Calculated properties

Crystal  Symmetry  Case  Theory  Remark  Result  experiment
BaTeS3  Pnma  -  DFT-r2SCAN  -  magnetization M 0.00 μ_B/atom  -
cubic spinel cadmium indium oxide  -  -  DFT-PBE  -  heat of formation -1.43 eV/atom  -
BiCuS2  Pnma  -  r2SCAN+D3  -  theoretical VBM–CBM gap 0.74 eV  band gap = 1.65 eV (approximate value)
UNa3F8  I4/mmm  -  r2SCAN+U  the magnetic order is undecided  magnetization M 0.08 μ_B/atom  -
β-sodium ferrite  -  transition: Néel  PBE force theorem  -  Weiss constant θ from force-theorem Jij -1913 K; force-theorem magnon bandwidth 315 meV; spin-wave velocity c from force-theorem calculations 95.2 km s⁻¹  -
strontium metagermanate  P212121  -  DFT-r2SCAN  -  crystallographic density Dx 4.61 g/cm3; signed distance to the hull of all other phases (positive above) 38 meV/atom; cohesive energy (E_coh) 5.32 eV/atom  SrGeO3 (triclinic, P-1): density = 4.47 g/cm³ (direct density measurement)
Ga2HgO2Se2  P21  -  DFT-r2SCAN  -  heat of formation -1.16 eV/atom  -
CuYSe2  P3m1  -  r2SCANh  -  theoretical smallest direct gap 2.49 eV; crystallographic density Dx 5.56 g/cm3; signed distance to the hull of all other phases (positive above) 9 meV/atom  CuYSe2 (trigonal, P-3): density = 5.57 g/cm³ (X-ray)
CaUTiO6  P4/nmm  no spin  r2SCAN+U  -  atomic volume 14.2 Å³ per atom  -
NaRh6As4  P-6m2  -  DFT-r2SCAN  -  heat of formation -0.58 eV/atom  -
Sc4N2S3  C2/m  -  DFT-r2SCAN  -  crystallographic density Dx 3.22 g/cm3; signed distance to the hull of all other phases (positive above) 43 meV/atom; cohesive energy (E_coh) 5.99 eV/atom  -
Nb2Hf2O9  Ima2  -  r2SCAN+rVV10  -  theoretical VBM–CBM gap 2.35 eV  -
TiGdNaGeO6  Pc  -  r2SCANh  -  magnetization M 0.70 μ_B/atom  -
hafnium(IV) telluride  P63mc  -  r2SCAN+rVV10  -  atomic volume 31.4 Å³ per atom  -
orthorhombic perovskite samarium ferrite  -  -  DFT-r2SCAN  -  heat of formation -2.79 eV/atom  formation enthalpy = -1367 kJ/mol, or -2.834 eV/atom (compiled experimental thermochemistry)
GaPt2USi  P4/nmm  -  PBEsol, at 300 K with vibrations  -  finite-temperature volume V at 300 K (DFT-PBEsol, vibrations included) 17.44 Å³ per atom  -
GaBeAsTe  Pmn21  -  DFT-r2SCAN  -  crystallographic density Dx 5.15 g/cm3; signed distance to the hull of all other phases (positive above) 11 meV/atom; cohesive energy (E_coh) 3.39 eV/atom  -
PtI3Cl  Pc  -  r2SCAN+rVV10  -  magnetization M 0.00 μ_B/atom  -
Al3Ga2Li5O10  C2/m  -  DFT-r2SCAN  -  magnetization M 0.00 μ_B/atom  -
As3S6I  P-1  -  r2SCAN+rVV10  -  crystallographic density Dx 3.17 g/cm3; signed distance to the hull of all other phases (positive above) 100 meV/atom; cohesive energy (E_coh) 2.95 eV/atom  -
boron nitride  P63/mmc  -  DFT-r2SCAN  -  crystallographic density Dx 2.21 g/cm3; signed distance to the hull of all other phases (positive above) -1242 meV/atom; cohesive energy (E_coh) 6.87 eV/atom  density = 2.27 g/cm³ (hexagonal, theoretical density), cohesive energy = 6.6 eV per atom (hexagonal)
NiCoF6  P21/c  -  r2SCAN+U  -  theoretical VBM–CBM gap 1.49 eV  -
FeMnBaAs2  I-4m2  -  DFT-r2SCAN  -  heat of formation -0.79 eV/atom  -
Ir2LiB  P63/mmc  -  DFT-r2SCAN  -  shear elastic modulus 80 GPa; Young modulus 207 GPa  -